DFT results

Compound, Space group, Case, Theory, Remark, Result, experiment
NaYSiO4 (121), Pnma, -, r2SCAN, -, E_surf 1.24 J/m^2, -
NiPtSiP2Se (010), Pca21, slab: large, the study of adsorption in HSE06+D4 (starting from r2SCAN+rVV10's structures), -, ΔE_ads(CO) at the HSE06-D4 level -1.51 eV, -
IrAu7Zn8Sn8 (001), P-42m, -, RPBE, relaxed again to a volume 8% larger than its try's, hydrogen adsorption energy calculated with the RPBE functional 0.26 eV; sulfur adsorption energy calculated with the RPBE functional -0.64 eV; difference in energy of adsorption (H minus S) at the GGA-RPBE level 0.91 eV, -
ThZr2 (11-20), P6/mmm, -, r2SCAN, -, workfunction 3.71 eV, -
NiAs-type MgTe, P63/mmc, no spin, r2SCAN+rVV10, -, mean atomic volume 26.0 A^3/atom, MgTe (P63mc): volume 32.42 Å³/atom (diffraction)
NaGaGeO4, R3, (10-11) surface, r2SCAN, -, E_surf 1.10 J/m^2, -
Mn2FeRh3PdIn, Pmn21, -, r2SCAN, -, rigidity modulus 76 GPa; elastic modulus 200 GPa, -
Cu6BN, P-3m1, -, r2SCAN, -, mean atomic volume 11.2 A^3/atom, -